Simulation summary

Calculations on a neutral Se antisite on the Mo site (SeMo) (site 1 of 3) in trigonal WMo3S3Se5 in P3m1 (36-site supercell, all Δμ = 0 relative to the elemental phases) with SevenNet-0+D3(BJ) (machine-learned potential) (remark: doubtful) yield a formation energy of 4.1 eV. Calculations on Cl substituting for Se (next to 3 Ga) in ScInGa2Se6 in P-3m1 (1 in 18) with PBE yield a density of states within about 0.4 eV of the Fermi level of 0.374 states/eV per atom. With SevenNet-0 (machine-learned potential), we obtain for neutral interstitial Na (Na(i)) in rhombohedral RbNaF2 in R-3m (28-site supercell, all Δμ = 0 relative to the elemental phases) a formation energy of -0.5 eV. Calculations on B2 AuZn in Pm-3m with MACE-MPA-0 (machine-learned potential) yield a volume of 16 Å³/atom. In experiments on it, the volume is 16.23 Å³/atom (diffraction).